DFT results

According to PET-OMat-S (machine-learned potential), Zr₂CdC in P6₃/mmc has an E_f of -0.60 eV/atom.
According to revTPSS, B2 IrAl (remark: doubtful: it includes the strain energy of another functional's geometry) has an E_f of -0.94 eV/atom. Measurements on IrAl (Pm-3m) find a formation enthalpy of -185 kJ/mol, or -0.961 eV per atom (give or take 0.018, by direct synthesis calorimetry).
According to optB88-vdW, Au₄B in R-3m (remark: doubtful: it includes the strain energy of another functional's geometry) has an E_f of 0.29 eV/atom.
At the DFT-r2SCAN level, HfZr₆In in Amm2 shows an E_f of -0.11 eV/atom.